DFT results

* iridium cobalt nickel silicide IrCo₂NiSi₈ in P4/mmm, #123, at 4 GPa: LDA volume 12.8 Å³ per atom
* TiCu intermetallic in R3̄m, #166: EAM (force field) (remark: doubtful: it relaxed to a cell whose proportions differ from the given one's by over 8%; without LO-TO splitting) top optical phonon 284 cm⁻¹
* tin silicide SnSi₃ in C2, #5: r²SCAN density 3.963 g/cm³, mean distance to the nearest neighbour 2.421 Å, lattice constant a 9.749 Å, lattice constant b 7.006 Å, lattice constant c 6.933 Å, β of the conventional cell 134.1 °
* lisitsynite (KBSi₂O₆): r2SCAN+D3(BJ)-ATM calculated band gap 6.25 eV
* orthorhombic SnZnN₂ in Pna2₁, #33: HSE06@PBE calculated band gap 1.33 eV
* indium aluminum nitride InAlN₂ in P3m1, #156, -0.5% biaxial strain in the (0001) plane: PBEsol volume 12.8 Å³ per atom
* Sn₃SiGe₄ in Cm, #8, -0.5% biaxial strain in the (001) plane: WC volume 27.1 Å³ per atom
* Al₄Te₂SeS in P3m1, #156, at 2 GPa: HSE06@PBE calculated band gap 1.33 eV
* PtCoAsI in P3m1, #156: PBEsol net moment 0.00 μB per atom
* silver lithium bismuth antimonide Ag₂Li₄BiSb in P4/nmm, #129: WC density of states within about 0.4 eV of the Fermi level 0.177 states/eV per atom
* MnCoAl₁₂ intermetallic in Amm2, #38: PBE net moment 0.00 μB per atom
* α-Si₃N₄, -1.5% uniaxial strain along [11-20], other dimensions held: GFN1-xTB (tight binding) energy relative to the unstrained cell 2.524 meV/atom, uniaxial stress, positive in tension -4.740 GPa
* Ga₂PAs in Cmm2, #35, -3% uniaxial strain along [100]: HSE06@PBE calculated smallest direct gap 1.833 eV [lab value: GaP0.5As0.5 (alloy, F-43m): smallest direct gap 2.04 eV (polycrystal, 1e+17 carriers per cm³, 300 K, electroreflectance)]
* scandium zirconium hafnium oxide Sc₂ZrHfO₇ in Cmc2₁, #36: SevenNet-0+D3(BJ) (machine-learned potential) energy of formation -3.33 eV per atom
* lead bromide PbBr₂ in P4₂/mnm, #136: PBEsol (remark: doubtful) mean electron mass 0.30 electron masses
* gallium scandium nitride GaScN₂ in P3m1, #156: optB88-vdW mean electron mass 0.20 electron masses
* tantalum tin sulfide TaSnS₄, 2D form, -1.2% biaxial strain in its plane: MACE-MPA-0 (machine-learned potential) energy relative to the unstrained cell 2.793 meV/atom, mean in-plane stress, positive in tension -0.973 N/m
* HfSiO₄ in I4₁/amd, #141, +3.38% shear strain between [100] and [001]: PET-OMat-S (machine-learned potential) (remark: without LO-TO splitting) top optical phonon 994 cm⁻¹ [lab value: unstrained HfSiO4 (I41/amd): highest zone-centre phonon 1022 cm⁻¹ (powder, Raman spectroscopy)]
* GeSiO₄ in P321, #150: PBEsol lattice constant a 5.104 Å, density 2.701 g/cm³
* Au₃Ag₃Sn₂ intermetallic in Pm, #6, on the lattice of Au3Cu3Sn2: TPSS density of states at the Fermi level 0.240 states/eV per atom
* SnGa4Se7 in Pc, +0.5% uniaxial strain along [001]: HSE06@PBE calculated band gap 2.46 eV [lab value: unstrained SnGa4Se7 (Pc): band gap 2.55 eV]
* yttrium indium nitride Y₂In₅N₇ in R3̄m, #166: PET-MAD-S 1.6 (machine-learned potential) bulk modulus 171 GPa
* vacancy-ordered double perovskite PbCs₂Cl₆ in Fm3̄m, #225: PW91 calculated band gap 1.42 eV
* Nb₄As₃P in C2, #5, -0.8% biaxial strain in the (010) plane: r²SCAN volume 17.0 Å³ per atom